1. Mn2Co3Ni3 (space group P-4m2, No. 115): MACE-MPA-0 (machine-learned potential) (remark: without LO-TO splitting) ω_max(Γ) 256 cm⁻¹
2. thorium oxide (space group P4_2/mnm, No. 136): PBEsol (remark: without LO-TO splitting) ω_max(Γ) 659 cm⁻¹; vs experiment: ThO2 (Fm-3m): highest zone-centre phonon 465.7 cm⁻¹ (Raman)
3. HfNiSi2 (space group Pmm2, No. 25): PET-OMat-S (machine-learned potential) (remark: without LO-TO splitting) ω_max(Γ) 471 cm⁻¹
4. ZrPdS4 (space group P2/m, No. 10), +1.2% biaxial strain in the (100) plane: rVV10 (remark: without LO-TO splitting) ω_max(Γ) 316 cm⁻¹
5. HfSSe (space group P21/m): r²SCAN+rVV10 (remark: without LO-TO splitting) ω_max(Γ) 314 cm⁻¹
6. zinc-blende ZnS: PBEsol (remark: without LO-TO splitting) ω_max(Γ) 281 cm⁻¹; vs experiment: highest zone-centre phonon 277 cm⁻¹ (Raman scattering at room temperature)
7. CaNbAsO6 (space group P312): MACE-MPA-0 (machine-learned potential) (remark: without LO-TO splitting) ω_max(Γ) 703 cm⁻¹
8. CuAu-ordered GaAlAs2 (space group P-4m2, No. 115): PBEsol (remark: without LO-TO splitting) ω_max(Γ) 367 cm⁻¹